Relaxed structures from a DFT study of Au on Sr's site in SrTiO3 (Pm-3m)

They can include metastable forms and reference structures, such as a clean host or a free molecule. Learned potentials proposed many of the starting structures, and made any amorphous part.

A periodic cell (AuO78Sr25Ti26, charge +1), relaxed in r2SCAN with forces of up to 0.15 eV/Å left:
130
Lattice="11.72 3.9067 0 0 11.72 -3.9067 3.9067 0 11.72" pbc="T T T"
Ti 1.907 9.812 -2.06
Ti 9.787 13.724 -2.06
O 7.815 9.746 -2.003
Ti 5.824 9.756 -1.978
Ti 9.741 9.833 -1.983
O 2.004 11.719 -1.953
O 11.719 13.614 -1.974
O 1.96 7.8 -1.883
O 3.918 9.754 -1.877
O 5.869 11.712 -1.916
O 9.761 11.707 -1.874
O 7.807 13.67 -1.926
Sr 3.895 11.72 -0.092
O 2.118 2.116 0.006
Sr 3.947 3.948 0.015
Sr 7.813 3.915 0.001
O 1.95 5.802 -0.01
O 5.914 5.907 -0.005
O 9.608 6.013 0.011
Sr 3.893 7.823 -0.024
Sr 7.785 7.839 -0.004
Sr 11.714 7.83 -0.002
O 5.928 9.713 0.003
O 9.731 9.698 -0.008
O 1.893 9.762 -0.009
Sr 7.82 11.739 -0.04
Sr 11.701 11.729 -0.027
O 9.785 13.706 0.006
Ti 1.934 1.934 1.841
Ti 9.814 5.835 1.845
Ti 5.868 1.956 1.918
O 5.856 3.913 1.897
O 9.719 3.91 1.943
Ti 1.967 5.823 1.925
O 3.909 5.884 1.925
Ti 5.897 5.854 1.944
O 11.726 5.917 1.917
Ti 1.931 9.74 1.857
Ti 5.875 9.748 1.906
Ti 9.773 9.74 1.923
O 3.906 9.77 1.867
O 11.72 9.781 1.926
O 5.864 11.729 1.865
O 9.751 11.723 1.921
Ti 9.769 13.669 1.89
O 3.922 1.95 2.016
O 1.969 3.917 2
O 7.808 5.867 2.027
O 1.953 7.82 1.972
O 5.865 7.826 2.033
O 9.768 7.824 2.014
O 7.805 9.768 2.021
O 11.724 13.662 2.004
Sr 3.894 11.715 3.518
Sr 11.715 3.906 3.805
Sr 3.904 7.782 3.834
Sr 7.837 11.717 3.836
Sr 11.704 11.684 3.831
O 1.891 1.973 3.906
O 5.903 2.029 3.915
Sr 3.903 3.878 3.851
Sr 7.844 3.904 3.856
O 5.818 5.777 3.911
O 9.828 5.847 3.912
Sr 7.878 7.76 3.855
Sr 11.722 7.796 3.852
O 13.666 9.748 3.91
O 9.817 9.799 3.905
O 5.746 9.896 3.935
O 9.772 13.675 3.907
O 13.771 13.768 3.938
O 5.839 7.816 5.745
O 3.906 1.968 5.786
Ti 5.873 1.952 5.804
O 13.652 3.914 5.802
Ti 5.867 5.813 5.837
Ti 13.654 5.849 5.774
O 7.809 5.87 5.821
Ti 9.777 5.852 5.802
Ti 5.967 9.665 5.815
Ti 13.7 9.723 5.837
O 7.812 9.792 5.763
Ti 9.82 9.771 5.82
O 13.698 11.724 5.772
Ti 13.588 13.569 5.812
Ti 9.77 13.669 5.807
O 11.725 13.694 5.801
O 7.81 1.97 5.902
O 9.78 3.914 5.869
O 3.906 5.851 5.87
O 11.729 5.886 5.939
O 9.758 7.829 5.856
O 13.668 7.816 5.919
O 11.724 9.78 5.887
O 9.778 11.728 5.863
O 5.867 3.906 5.961
O 3.91 9.742 6.101
O 5.892 11.717 6.121
Au 3.91 11.721 6.407
Sr 11.707 3.908 7.738
O 5.76 1.824 7.848
Sr 3.898 3.915 7.772
Sr 7.852 3.938 7.759
O 9.72 5.846 7.811
O 13.791 5.757 7.849
O 5.878 5.953 7.799
Sr 3.902 7.823 7.812
Sr 7.852 7.783 7.804
Sr 11.677 7.835 7.773
O 6.021 9.601 7.826
O 9.71 9.779 7.804
O 13.688 9.845 7.799
Sr 7.822 11.723 7.816
Sr 11.681 11.7 7.828
O 13.536 13.509 7.826
O 9.762 13.646 7.804
O 7.814 1.929 9.695
Ti 5.95 2.063 9.73
O 5.845 3.902 9.651
O 11.721 5.827 9.674
Ti 5.83 5.932 9.748
Ti 9.719 5.856 9.736
Ti 13.57 5.962 9.718
O 9.775 7.8 9.734
O 13.687 7.809 9.67
O 9.759 3.896 9.794
O 3.906 5.848 9.766
O 7.812 5.838 9.785
O 3.913 1.983 10.021
O 13.65 3.904 10.013

A periodic cell (AuO78Sr25Ti26, charge +3), relaxed in r2SCAN:
130
Lattice="11.72 3.9067 0 0 11.72 -3.9067 3.9067 0 11.72" pbc="T T T"
O 7.821 13.696 -2.169
O 9.68 11.745 -2.122
Ti 1.909 9.58 -1.957
Ti 9.726 9.834 -1.984
O 3.83 10.008 -2.021
O 7.797 9.681 -1.89
Ti 5.804 9.788 -1.945
O 5.954 11.717 -1.924
Ti 9.783 13.725 -1.904
O 2.076 7.808 -1.845
O 11.725 13.547 -1.719
O 5.691 1.927 -0.005
O 2.26 2.063 0.009
Sr 3.968 3.945 -0.019
Sr 7.761 3.907 -0.011
O 1.851 5.751 0.006
O 5.964 5.885 0.003
O 9.419 5.916 0.035
Sr 3.935 7.799 0.018
Sr 11.675 7.838 -0.007
Sr 7.728 7.859 -0.012
O 5.759 9.74 0.001
O 9.822 9.822 -0.023
O 2.042 10.026 -0.033
Sr 7.786 11.693 0.026
Sr 11.653 11.671 0.034
O 9.596 13.591 -0.002
Sr 3.992 11.716 0.058
O 0.546 0.495 1.32
O 11.733 5.727 1.708
O 1.957 7.834 1.805
O 11.707 13.657 1.817
Ti 2.055 2.083 1.91
O 5.81 3.889 1.935
O 3.875 5.835 1.857
Ti 1.916 5.946 1.94
Ti 9.58 5.856 1.926
O 9.891 7.779 1.937
O 7.815 9.693 1.861
Ti 1.922 9.817 1.878
O 5.874 11.712 1.946
Ti 5.92 1.937 1.957
Ti 5.793 5.863 1.955
O 5.798 7.802 1.973
Ti 9.734 9.743 1.951
Ti 5.833 9.764 1.992
O 11.719 9.784 2.029
O 9.741 11.703 2
Ti 9.736 13.659 1.983
O 3.876 1.776 2.109
O 1.922 3.871 2.086
O 9.657 3.928 2.119
O 3.88 9.777 2.058
O 7.754 5.901 2.161
O 1.794 1.694 3.832
O 6.003 1.973 3.905
Sr 3.943 3.931 3.929
Sr 7.764 3.903 3.948
Sr 11.619 3.886 3.912
O 5.715 5.838 3.921
O 9.908 5.932 3.916
O 2.019 5.997 3.901
Sr 3.917 7.808 3.885
Sr 7.766 7.84 3.942
Sr 11.665 7.85 3.94
O 9.673 9.725 3.903
O 5.971 9.772 3.904
Sr 3.898 11.716 3.894
Sr 7.799 11.696 3.906
Sr 11.656 11.688 3.893
O 13.505 13.582 3.926
O 9.931 13.703 3.914
O 3.922 9.674 5.643
O 3.89 1.946 5.699
O 7.807 5.855 5.75
O 13.667 7.791 5.706
O 9.762 3.895 5.818
Ti 13.649 5.829 5.804
Ti 9.745 5.862 5.817
Ti 13.646 9.726 5.847
O 11.71 9.769 5.779
O 5.957 11.716 5.835
O 9.748 11.736 5.828
Ti 13.645 13.569 5.78
Ti 5.835 1.966 5.897
O 5.842 3.905 5.901
Ti 5.838 5.893 5.857
O 5.875 7.814 5.872
O 9.767 7.814 5.908
O 7.809 9.742 5.949
Ti 5.796 9.793 5.891
Ti 9.715 9.757 5.856
Ti 9.764 13.685 5.865
O 7.796 1.957 6.04
O 13.653 3.903 6.011
O 3.884 5.869 5.951
O 11.732 5.863 5.99
O 13.65 11.731 6.042
O 11.753 13.693 6.062
O 5.627 1.932 7.847
Sr 7.796 3.925 7.787
Sr 11.664 3.925 7.774
Sr 3.888 3.951 7.752
O 9.643 5.827 7.812
O 5.941 5.897 7.833
O 13.853 5.922 7.843
Sr 3.877 7.832 7.79
Sr 7.807 7.797 7.774
Sr 11.645 7.843 7.776
O 13.575 9.637 7.799
O 9.809 9.801 7.821
Sr 7.854 11.702 7.75
Sr 11.65 11.667 7.803
O 14.059 13.969 7.841
O 5.768 9.759 7.864
O 7.805 2.02 9.583
O 11.72 5.917 9.596
O 5.682 3.873 9.716
Ti 9.699 5.865 9.73
O 3.9 5.982 9.683
Ti 13.582 5.994 9.73
O 9.626 7.824 9.742
Ti 5.902 1.903 9.804
O 9.818 3.913 9.796
O 13.777 3.905 9.759
Ti 5.805 5.752 9.763
O 13.809 7.816 9.81
O 7.787 5.751 9.864
O 3.896 1.768 10.233
Au 15.092 3.986 11.284

A periodic cell (AuO78Sr25Ti26, charge -1), relaxed in r2SCAN:
130
Lattice="11.72 3.9067 0 0 11.72 -3.9067 3.9067 0 11.72" pbc="T T T"
O 2.088 7.809 -1.964
O 7.821 9.652 -2.018
Ti 1.939 9.773 -1.978
Ti 5.854 9.766 -1.953
Ti 9.772 9.761 -1.959
O 5.978 11.719 -1.979
O 11.731 13.514 -1.976
Ti 9.783 13.677 -1.982
O 5.75 7.814 -1.925
O 3.92 9.876 -1.877
O 11.73 9.884 -1.899
O 1.898 11.717 -1.894
O 9.656 11.717 -1.913
O 7.821 13.776 -1.874
O 1.949 1.978 -0.001
O 5.942 1.981 0
Sr 3.917 3.904 0.002
Sr 7.839 3.906 0.001
O 5.82 5.835 -0.002
O 2.018 5.875 0
O 9.78 5.945 -0.004
Sr 3.909 7.817 -0.008
Sr 7.821 7.813 -0.002
Sr 11.734 7.791 -0.009
O 1.9 9.738 0.004
O 9.714 9.727 0
O 5.941 9.797 0.003
Sr 3.911 11.72 -0.001
Sr 7.827 11.721 -0.008
Sr 11.727 11.714 -0.005
O 9.846 13.705 0.001
Ti 1.944 1.932 1.94
O 3.92 1.852 1.895
O 2.078 3.907 1.937
O 9.85 3.906 1.949
Ti 1.967 5.847 1.949
O 7.821 5.76 1.908
Ti 9.798 5.842 1.93
Ti 5.882 5.861 1.948
O 5.976 7.816 1.931
O 3.918 9.656 1.887
O 11.73 9.653 1.893
Ti 1.963 9.764 1.942
O 2.076 11.72 1.928
O 9.89 11.718 1.924
O 7.824 13.558 1.882
Ti 9.777 13.669 1.937
Ti 5.868 1.95 1.954
O 5.767 3.908 1.975
O 3.917 5.969 2.002
O 11.729 6.007 2.049
O 1.852 7.811 1.98
O 9.666 7.815 1.992
Ti 5.87 9.77 1.958
Ti 9.779 9.753 1.953
O 7.823 9.876 2.021
O 5.759 11.72 1.983
O 11.732 13.784 2.018
O 5.798 1.926 3.909
O 2.033 1.981 3.907
Sr 3.915 3.901 3.898
Sr 7.824 3.905 3.902
Sr 11.73 3.901 3.88
O 9.712 5.83 3.905
O 5.921 5.884 3.903
Sr 3.912 7.816 3.896
Sr 7.821 7.809 3.899
Sr 11.732 7.818 3.912
O 5.797 9.739 3.909
O 13.625 9.74 3.905
O 9.844 9.799 3.907
Sr 3.914 11.718 3.918
Sr 7.83 11.722 3.896
Sr 11.733 11.721 3.902
O 9.711 13.642 3.904
O 13.757 13.696 3.907
O 5.985 3.907 5.836
O 3.916 5.741 5.804
O 11.728 5.743 5.793
Ti 9.774 5.857 5.845
O 9.893 7.812 5.832
O 7.825 9.641 5.787
O 6.04 11.722 5.795
O 13.806 11.721 5.82
O 11.731 13.546 5.785
Ti 5.869 1.956 5.867
O 3.917 2.067 5.928
O 9.662 3.906 5.887
Ti 5.863 5.871 5.853
Ti 13.682 5.861 5.857
O 7.82 5.977 5.907
O 5.749 7.814 5.865
O 13.566 7.815 5.888
Ti 5.854 9.787 5.873
Ti 9.763 9.766 5.858
Ti 13.68 9.777 5.857
O 3.918 9.871 5.919
O 11.73 9.881 5.917
O 9.65 11.718 5.893
Ti 9.771 13.674 5.854
Ti 13.685 13.691 5.865
O 5.945 1.98 7.811
Sr 3.918 3.91 7.817
Sr 7.816 3.9 7.813
Sr 11.726 3.907 7.8
O 5.815 5.849 7.808
O 13.614 5.836 7.808
O 9.83 5.887 7.809
Sr 3.911 7.831 7.804
Sr 7.823 7.807 7.813
Sr 11.732 7.807 7.814
O 5.994 9.731 7.816
O 9.708 9.739 7.813
O 13.743 9.808 7.81
Au 3.901 11.7 7.803
Sr 7.799 11.721 7.82
Sr 11.715 11.714 7.81
O 13.559 13.59 7.814
O 3.918 1.879 9.666
O 9.904 3.907 9.74
O 13.514 3.909 9.748
O 7.827 5.737 9.711
O 13.797 7.818 9.724
Ti 5.857 1.934 9.784
O 7.831 2.083 9.825
O 5.756 3.91 9.776
Ti 13.698 5.842 9.776
Ti 5.87 5.857 9.763
Ti 9.786 5.858 9.761
O 11.728 5.99 9.81

A periodic cell (AuO78Sr25Ti26, atomic moments summing to 0.9 μB), relaxed in r2SCAN:
130
Lattice="11.72 3.9067 0 0 11.72 -3.9067 3.9067 0 11.72" pbc="T T T"
O 7.839 9.62 -2
Ti 9.776 9.714 -1.956
Ti 1.936 9.756 -1.986
O 6.061 11.732 -1.98
O 2.176 7.808 -1.943
O 5.727 7.82 -1.902
Ti 5.855 9.759 -1.943
O 3.953 9.931 -1.875
O 11.742 9.941 -1.917
O 1.869 11.722 -1.894
O 9.609 11.74 -1.856
O 11.769 13.412 -1.9
Ti 9.757 13.606 -1.869
O 7.872 13.885 -1.896
O 2.015 2.002 0.008
O 5.952 1.998 0.003
Sr 3.916 3.908 0.013
Sr 7.822 3.9 0.015
O 5.886 5.826 0.006
O 2.001 5.877 0.01
O 9.742 6.009 -0.014
Sr 3.926 7.804 -0.011
Sr 7.818 7.814 -0.004
Sr 11.743 7.784 -0.017
O 1.953 9.747 0.02
O 9.74 9.695 0.01
O 5.955 9.804 0.018
Sr 3.918 11.725 0.007
Sr 7.804 11.695 0.04
Sr 11.762 11.682 0.019
O 9.83 13.822 0.003
O 10.144 3.921 1.747
O 3.952 1.818 1.934
Ti 1.923 1.912 1.932
Ti 9.81 5.882 1.927
O 6.04 7.81 1.949
O 3.94 9.631 1.894
O 11.74 9.632 1.925
Ti 1.978 9.751 1.907
O 2.106 11.724 1.943
O 9.913 11.732 1.865
O 7.843 13.547 1.92
Ti 5.854 1.948 1.977
O 2.143 3.922 1.955
O 5.739 3.909 1.99
O 7.864 5.668 1.954
Ti 1.986 5.824 1.952
Ti 5.894 5.845 1.953
O 3.94 6.005 1.97
O 11.761 6.095 2.01
O 1.849 7.82 1.993
O 9.648 7.812 2.041
Ti 5.874 9.765 1.965
Ti 9.787 9.769 1.955
O 7.832 9.9 2.043
O 5.759 11.721 1.991
Ti 9.783 13.688 1.992
O 11.749 13.804 2.015
O 5.864 1.926 3.916
O 2.017 1.987 3.913
Sr 3.921 3.887 3.91
Sr 11.75 3.911 3.885
O 9.77 5.727 3.885
O 5.905 5.89 3.911
Sr 3.933 7.783 3.859
Sr 7.83 7.813 3.906
Sr 11.762 7.824 3.912
O 5.761 9.755 3.942
O 13.666 9.757 3.915
O 9.845 9.851 3.908
Sr 3.924 11.725 3.923
Sr 7.839 11.729 3.91
Sr 11.731 11.699 3.873
O 9.756 13.606 3.909
O 13.819 13.704 3.923
Sr 7.798 3.914 3.958
O 3.928 5.711 5.84
O 11.739 5.738 5.828
Ti 9.784 5.864 5.846
O 9.929 7.816 5.774
O 7.832 9.612 5.796
O 6.128 11.742 5.825
O 13.913 11.752 5.813
O 11.759 13.48 5.801
Ti 13.626 13.642 5.787
Ti 5.878 1.954 5.893
O 3.934 2.092 5.894
O 6.018 3.916 5.853
Ti 13.695 5.848 5.859
Ti 5.865 5.879 5.862
O 7.827 6.025 5.865
O 5.678 7.843 5.868
O 13.557 7.835 5.898
Ti 5.904 9.795 5.882
Ti 9.791 9.778 5.859
Ti 13.701 9.758 5.863
O 11.748 9.94 5.897
O 9.623 11.721 5.927
Ti 9.737 13.679 5.883
O 9.648 3.914 5.953
O 3.94 10.128 6.068
O 5.924 1.979 7.821
Sr 3.934 3.895 7.818
Sr 7.805 3.91 7.838
Sr 11.723 3.929 7.782
O 5.865 5.869 7.813
O 9.805 5.925 7.806
O 13.669 5.855 7.806
Sr 3.924 7.803 7.817
Sr 7.841 7.804 7.827
Sr 11.739 7.804 7.81
O 6.021 9.719 7.836
O 9.745 9.72 7.81
O 13.728 9.861 7.814
Sr 7.798 11.715 7.85
Sr 11.709 11.692 7.827
O 13.618 13.586 7.823
Au 15.202 15.183 7.815
O 3.928 1.834 9.721
O 9.976 3.906 9.718
O 13.422 3.93 9.726
O 13.854 7.838 9.693
Ti 5.831 1.911 9.812
O 7.86 2.136 9.8
O 5.733 3.917 9.774
O 7.85 5.696 9.753
Ti 13.685 5.812 9.781
Ti 5.879 5.852 9.772
Ti 9.797 5.857 9.762
O 11.735 6.059 9.764

A periodic cell (AuO78Sr25Ti26, charge +2, atomic moments summing to 0.9 μB), relaxed in r2SCAN:
130
Lattice="11.72 3.9067 0 0 11.72 -3.9067 3.9067 0 11.72" pbc="T T T"
O 1.809 11.722 -2.356
O 7.796 13.67 -2.074
Ti 1.949 9.718 -1.985
Ti 9.767 9.784 -1.973
O 3.887 9.854 -2.022
O 9.719 11.697 -2.022
Ti 9.826 13.718 -2.013
O 7.815 9.699 -1.91
Ti 5.862 9.781 -1.946
O 5.889 11.724 -1.889
O 11.706 13.578 -1.86
O 2.007 7.809 -1.771
O 2.021 9.99 -0.062
Au 0.668 0.66 -0.014
O 2.2 2.208 -0.017
Sr 7.828 3.886 -0.018
Sr 4.016 4 -0.013
O 1.904 5.679 -0.019
O 9.476 5.843 -0.014
O 5.979 5.939 -0.006
Sr 3.945 7.845 0.004
Sr 7.799 7.853 -0.001
Sr 11.704 7.885 -0.012
O 5.809 9.693 -0.005
O 9.826 9.799 -0.013
Sr 3.968 11.693 0.041
Sr 7.843 11.711 -0.033
Sr 11.686 11.723 -0.008
O 9.654 13.608 -0.011
O 11.728 5.713 1.546
O 1.977 7.822 1.761
O 5.905 11.729 1.826
O 11.722 13.656 1.833
Ti 5.933 1.964 1.919
O 5.855 3.91 1.863
O 3.912 5.848 1.856
Ti 9.711 5.842 1.913
Ti 1.955 5.93 1.927
O 9.86 7.788 1.898
O 7.827 9.72 1.901
Ti 1.946 9.814 1.948
Ti 9.78 9.761 1.944
Ti 9.766 13.677 1.91
O 9.697 3.894 2.039
Ti 5.858 5.875 1.962
O 3.912 9.784 1.995
Ti 5.868 9.785 1.986
O 11.735 9.803 1.99
O 9.746 11.717 1.992
O 3.888 1.9 2.121
Ti 2.053 2.057 2.087
O 1.907 3.89 2.115
O 7.821 5.889 2.107
O 5.848 7.824 2.068
Sr 7.881 11.705 3.84
O 1.756 1.776 3.872
O 5.987 2.061 3.905
Sr 7.831 3.905 3.897
Sr 11.692 3.868 3.865
Sr 3.944 3.96 3.935
O 5.77 5.743 3.901
O 9.998 5.92 3.862
O 2.027 5.979 3.873
Sr 3.897 7.824 3.894
Sr 7.839 7.83 3.902
O 9.719 9.72 3.893
O 5.919 9.973 3.926
Sr 3.871 11.677 3.947
Sr 11.73 11.744 3.899
O 13.592 13.568 3.869
O 9.873 13.739 3.889
Sr 11.714 7.884 3.953
O 3.909 1.947 5.677
O 7.837 5.841 5.717
O 5.901 7.816 5.672
O 13.704 7.809 5.729
O 3.896 9.69 5.741
Ti 5.867 1.947 5.797
O 9.796 3.917 5.777
Ti 5.883 5.854 5.847
Ti 9.809 5.873 5.825
O 11.719 9.752 5.783
Ti 13.677 9.814 5.837
O 9.774 11.732 5.791
Ti 9.842 13.683 5.821
O 3.921 5.889 5.919
Ti 13.7 5.879 5.93
O 9.733 7.827 5.885
Ti 5.852 9.693 5.903
O 7.791 9.848 5.897
Ti 9.766 9.79 5.853
O 13.643 11.713 5.915
O 11.706 13.659 5.937
Ti 13.73 13.721 5.884
O 7.804 1.985 5.991
O 5.85 3.907 5.999
O 13.666 3.918 5.968
O 11.746 5.902 6.018
O 5.722 11.725 6.237
Sr 7.879 3.96 7.746
O 5.656 1.765 7.825
Sr 11.709 3.899 7.787
Sr 3.88 3.991 7.756
O 9.661 5.815 7.788
O 13.903 5.945 7.825
O 5.959 6.019 7.799
Sr 3.868 7.823 7.799
Sr 7.857 7.819 7.788
Sr 11.714 7.857 7.801
O 5.837 9.465 7.804
O 13.617 9.686 7.792
O 9.822 9.831 7.801
Sr 7.896 11.717 7.802
Sr 11.746 11.719 7.796
O 13.692 13.68 7.795
O 7.787 1.922 9.577
Ti 5.957 2.054 9.613
O 5.795 3.893 9.56
O 13.588 3.897 9.627
O 11.717 5.912 9.584
O 3.926 5.907 9.687
Ti 9.758 5.882 9.734
O 9.701 7.82 9.69
O 9.774 3.916 9.814
O 7.812 5.816 9.837
Ti 5.864 5.903 9.76
Ti 13.604 5.859 9.815
O 13.775 7.784 9.804
O 3.91 1.8 10.147
O 9.624 1.908 11.708

A periodic cell (AuO78Sr25Ti26, charge -1), relaxed in r2SCAN:
130
Lattice="11.72 3.9067 0 0 11.72 -3.9067 3.9067 0 11.72" pbc="T T T"
Ti 1.933 9.773 -1.97
Ti 5.852 9.765 -1.954
O 7.809 9.765 -1.955
Ti 9.765 9.763 -1.954
O 5.851 11.717 -1.955
O 7.808 13.661 -1.951
Ti 9.774 13.686 -1.971
O 1.956 7.808 -1.95
O 3.908 9.755 -1.948
O 2 11.718 -1.902
O 9.76 11.713 -1.947
O 11.718 13.628 -1.909
O 2.002 1.991 0.001
Sr 3.906 3.903 0
Sr 7.835 3.902 -0.003
O 1.951 5.854 -0.001
O 5.865 5.858 -0.002
O 9.716 5.905 0.002
Sr 3.899 7.815 -0.005
Sr 7.812 7.813 -0.004
Sr 11.72 7.784 -0.003
O 1.96 9.756 0.003
O 5.858 9.766 0
O 9.766 9.756 0.001
Sr 3.904 11.717 0.002
Sr 7.815 11.72 -0.007
Sr 11.718 11.714 -0.003
O 9.757 13.663 0
Ti 1.935 1.931 1.941
Ti 9.775 5.846 1.939
O 5.857 7.813 1.949
Ti 9.766 13.671 1.947
O 11.717 13.67 1.945
O 3.911 1.961 1.962
Ti 5.857 1.951 1.953
O 1.958 3.909 1.96
O 5.865 3.907 1.952
O 9.718 3.902 1.995
Ti 1.951 5.851 1.951
O 3.906 5.859 1.95
Ti 5.862 5.86 1.95
O 7.808 5.866 1.961
O 11.718 5.9 1.995
O 1.951 7.809 1.953
O 9.76 7.813 1.965
Ti 1.951 9.763 1.952
O 3.907 9.765 1.96
Ti 5.861 9.767 1.956
O 7.814 9.766 1.952
Ti 9.767 9.759 1.955
O 11.719 9.76 1.953
O 5.859 11.718 1.959
O 9.767 11.716 1.953
O 7.811 13.67 1.954
O 13.671 15.624 1.951
O 1.958 1.96 3.912
O 5.859 1.951 3.908
Sr 3.9 3.899 3.9
Sr 7.81 3.903 3.904
Sr 11.716 3.901 3.881
O 5.854 5.859 3.904
O 9.759 5.862 3.91
Sr 3.902 7.811 3.903
Sr 7.812 7.811 3.906
Sr 11.72 7.809 3.908
O 5.867 9.756 3.902
O 9.767 9.765 3.909
O 13.671 9.764 3.907
Sr 3.902 11.719 3.929
Sr 7.814 11.719 3.908
Sr 11.722 11.723 3.909
O 9.768 13.671 3.903
O 13.662 13.668 3.902
O 3.905 9.722 5.811
O 5.905 11.716 5.811
O 3.905 1.951 5.863
Ti 5.856 1.95 5.864
O 5.856 3.905 5.857
O 9.763 3.903 5.854
O 3.903 5.863 5.86
Ti 5.855 5.862 5.857
O 7.808 5.854 5.858
Ti 9.762 5.855 5.854
O 11.717 5.856 5.856
Ti 13.672 5.858 5.859
O 5.863 7.807 5.853
O 9.764 7.808 5.862
O 13.672 7.815 5.862
Ti 5.845 9.775 5.871
O 7.814 9.753 5.854
Ti 9.759 9.762 5.862
O 11.717 9.764 5.861
Ti 13.671 9.769 5.86
O 9.759 11.715 5.86
O 13.666 11.718 5.851
Ti 9.764 13.671 5.858
O 11.715 13.665 5.853
Ti 13.685 13.684 5.87
O 5.862 1.959 7.81
Sr 3.904 3.905 7.815
Sr 7.807 3.9 7.818
Sr 11.719 3.903 7.809
O 5.857 5.861 7.81
O 9.762 5.856 7.812
O 13.667 5.864 7.81
Sr 3.902 7.834 7.814
Sr 7.809 7.809 7.815
Sr 11.724 7.806 7.817
O 5.899 9.725 7.812
O 9.761 9.762 7.814
O 13.672 9.773 7.812
Sr 7.786 11.716 7.813
Sr 11.714 11.718 7.813
O 13.629 13.626 7.809
O 9.763 13.671 7.812
O 3.906 1.994 9.728
O 13.626 3.908 9.722
Ti 5.846 1.933 9.782
O 7.817 1.96 9.759
O 5.866 3.908 9.76
O 9.772 3.904 9.765
Ti 13.687 5.844 9.779
O 3.905 5.857 9.765
Ti 5.859 5.856 9.766
O 7.813 5.858 9.766
Ti 9.769 5.856 9.766
O 11.715 5.866 9.758
O 9.765 7.81 9.765
O 13.666 7.816 9.757
Au 15.618 3.903 11.718

A periodic cell (AuO36Sr11Ti12, charge +1), relaxed in r2SCAN with forces of up to 0.11 eV/Å left:
60
Lattice="3.9067 7.8133 3.9067 3.9067 3.9067 -7.8133 -3.9067 7.8133 -3.9067" pbc="T T T"
Ti 1.914 13.572 -9.804
O -0.002 9.968 -9.74
O 2.037 11.747 -9.661
O 1.915 5.932 -7.817
O 1.945 9.735 -7.809
Sr -0.006 11.712 -7.813
O 1.945 13.677 -7.804
Au 3.905 18.126 -7.813
O -1.832 7.859 -5.965
O 5.742 11.746 -5.96
Ti 2.013 5.796 -5.898
O 3.904 9.706 -5.854
O 0.006 9.837 -5.852
O 1.993 11.726 -5.875
Ti 1.967 13.634 -5.894
O 0.011 13.684 -5.857
O 1.983 15.684 -5.903
O 1.865 3.953 -5.754
O 3.916 5.948 -5.818
O 1.903 7.832 -5.84
Ti -1.989 9.695 -5.8
Ti 1.894 9.727 -5.812
O 3.893 13.699 -5.845
O 1.96 1.971 -3.911
O 1.959 5.912 -3.902
O -1.926 6.084 -3.909
Sr 0.007 7.804 -3.913
Sr 3.901 7.78 -3.91
O -1.912 9.837 -3.898
O 1.959 9.804 -3.897
O 5.835 9.984 -3.907
Sr -0.001 11.686 -3.909
Sr 3.933 11.717 -3.936
O 1.926 13.673 -3.916
Sr 3.931 15.608 -3.927
Ti 2.059 13.665 -2.053
O -0.003 2.006 -1.997
O 1.952 3.926 -1.983
Ti 2.003 5.812 -2.014
O 0.005 5.853 -1.961
O 0.01 9.749 -1.962
O 3.897 9.788 -1.975
O 3.901 13.672 -1.952
O 0 13.91 -1.978
Ti -1.853 5.825 -1.854
O 1.966 7.824 -1.937
Ti 1.92 9.722 -1.944
O -1.86 11.766 -1.882
O 1.89 11.781 -1.9
Ti 5.759 9.767 -1.843
Sr -0.002 3.807 -0.003
O 1.961 5.824 -0.005
Sr 0.004 7.78 0.001
Sr 3.881 7.81 0.023
O 1.962 9.776 -0.013
Sr 0.002 11.362 -0.002
Sr 3.889 11.699 0.022
Ti 1.852 5.809 1.85
O 1.901 11.777 1.882
Ti 1.997 9.668 1.994

A periodic cell (AuO36Sr11Ti12, charge +3), relaxed in HSE06 with forces of up to 0.20 eV/Å left:
60
Lattice="3.9067 7.8133 3.9067 3.9067 3.9067 -7.8133 -3.9067 7.8133 -3.9067" pbc="T T T"
O 0.581 12.266 -10.386
Ti 1.942 9.565 -9.773
O 0.088 9.643 -9.51
O 1.961 15.603 -9.549
O 1.859 13.385 -7.934
O 2.139 9.875 -7.812
Sr -0.067 11.712 -7.789
O 3.962 5.733 -6.093
O 3.993 13.662 -6.054
O 0.051 9.777 -5.969
O 1.984 15.586 -6.05
Ti 1.792 5.855 -5.935
O -1.861 7.79 -5.856
O 2.084 7.796 -5.869
Ti 1.986 9.795 -5.918
Ti 1.914 13.678 -5.864
Ti 5.799 13.697 -5.915
Ti -1.893 9.773 -5.756
O 2.048 11.681 -5.78
O 0.033 13.601 -5.796
O 1.906 3.924 -5.695
O -0.005 5.86 -5.7
O 4.025 9.794 -5.669
Au 7.332 11.801 -4.308
Sr 0.071 7.838 -3.966
Sr 0.134 11.759 -3.968
O 2.093 13.705 -3.96
O 2.049 5.932 -3.861
Sr 3.857 7.806 -3.864
O 1.887 9.709 -3.86
O -1.619 9.909 -3.873
Sr 3.856 11.723 -3.894
O 5.574 13.725 -3.868
Sr 3.82 15.616 -3.863
O 6.309 10.08 -3.843
O 3.988 9.735 -2.114
O 0.065 13.542 -2.126
O 1.809 3.874 -1.991
Ti 1.911 5.913 -2.031
O -0.043 6.088 -2.017
Ti 2.044 9.785 -2.004
O -1.758 3.879 -1.906
Ti 5.915 9.84 -1.876
Ti -1.8 9.892 -1.949
O 1.999 11.665 -1.932
Ti 1.877 13.75 -1.891
O 2.069 7.789 -1.841
O 0.018 9.627 -1.793
O 0.048 1.739 -1.449
Sr 3.934 11.74 -0.053
Sr 0.02 3.875 0.001
Sr 0.05 7.805 0.011
Sr 3.963 7.798 -0.041
O 5.735 9.695 0.026
Sr 0.018 11.805 0.004
O 1.868 5.778 0.073
O 2.219 9.767 0.092
O 1.883 13.65 0.07
Ti 1.954 5.798 1.88
O 2.151 7.79 1.988
